(0 0 1)-oriented K2InAlSn4 surface [Cc] by r2SCAN+rVV10 (remark: may be polar) → surface energy 0.57 J/m²
(10-10)-oriented NOF3 surface [R3m] by r2SCAN+rVV10 → surface energy 0.07 J/m²
Cs11BaYZr5As12 [P1] by an independent-particle absorption spectrum (r2SCAN, shifted to HSE06's gap) → calculated height of the onset of absorption above the band gap 0.15 eV
Cu2ZnAl [P-3m1] by GGA-PBEsol → calculated band gap 0.00 eV
Sr6Y2ZrN6 [P-31m] by r²SCAN → shear modulus 19 GPa, Young's modulus 51 GPa
MgPdCu2AuBi [Cm] by GGA-PBEsol → density 10.99 g/cm³, energy above competing phases 119 meV/atom, states at Fermi level 0.20 per eV per atom
In7AlP8 [F-43m] by PBEsol, with HSE06's band energies → acoustic phonons' share of the holes' resistance, to the nearest 5% 20 %, momentum relaxation time of holes 54 fs, hole mobility from full matrix elements, along the best axis 150 cm²/(V s), size of the Seebeck coefficient with 10¹⁸ holes per cm³, by that model 460 μV/K, holes' density-of-states mass on HSE06's bands 1.03 mₑ, weighted hole mobility, the mobility times the density-of-states mass to the power 3/2 160 cm²/(V s)
Ca4ScN3 [R-3m] by r²SCAN → magnetic moment 0.00 μB per atom
(11-20)-oriented Au3SbS3 surface [R3c] by r2SCAN+rVV10 → surface energy 0.58 J/m²
AgBiSnS3 [P3m1] by r2SCAN+rVV10 → density 6.43 g/cm³, energy above competing phases 53 meV/atom, cohesive energy 3.42 eV/atom
Dy2O3 [P-3m1] by r²SCAN (remark: without LO-TO splitting) → highest zone-center phonon 515 cm⁻¹; vs experimental value: Dy2O3 (Ia-3): highest zone-centre phonon 589 cm⁻¹ (powder, Raman)
Ni3MnO7 [P-1], gap: HSE06, wavelength: 365, period: 100, width: 30, height: 150 by r2SCAN, with independent particles → film's refractive index n at 365 nm 2.49, film's extinction coefficient k at 365 nm 1.95
Pt2ZrSe4 [I41/a] by Meep, on r2SCAN+rVV10 with the gap of HSE06 → wire-grid extinction ratio at 248 nm 40.5 dB, wire-grid transmittance at 248 nm 40 %
SiTe2 [I-42d], carriers: electrons by full matrix elements in PBEsol, on HSE06's bands → electron mobility from full matrix elements 64 cm²/(V s)
Dy6MgSc2HfS14 [Pm] by r2SCAN+rVV10 → bulk modulus 89 GPa
LaCdScO4 [Pnma] by r²SCAN → volume 13.3 Å³ per atom
Mg3Be2N3F [P2_1/m] by HSE → volume 8.9 Å³ per atom
(1 1 -1)-oriented Lu3O4F surface [C2/c] by r²SCAN (remark: perhaps lowered by a distortion) → surface energy 0.92 J/m²
AlSb7O19 [C2] by HSE → calculated least direct gap 2.61 eV
YScO3 [P63cm], temperature: 300 by r²SCAN → lattice thermal conductivity along c at 300 K by the Boltzmann equation in r2SCAN 11.22 W/(m K); vs experimental value: YScO3 (cubic sesquioxide, Ia-3): thermal conductivity 4.1 W/(m K) (single crystal, undoped)
GeW2O6 [P42/mnm] by r2SCAN+U → largest atomic moment 0.90 μB, magnetisation 0.00 T, lead of parallel spins over the best other order -135 meV per magnetic atom
CoMn2N3 [P-3m1] by r²SCAN (remark: the magnetic order is undecided) → largest atomic moment 3.19 μB, magnetisation 0.00 T, size of the spin polarisation at Fermi level 0.00 %
chalcopyrite ZnSnN2 [I-42d] by r²SCAN → volume 13.5 Å³ per atom
CuHgZnInTe4 [I-4] by r²SCAN → volume 31.0 Å³ per atom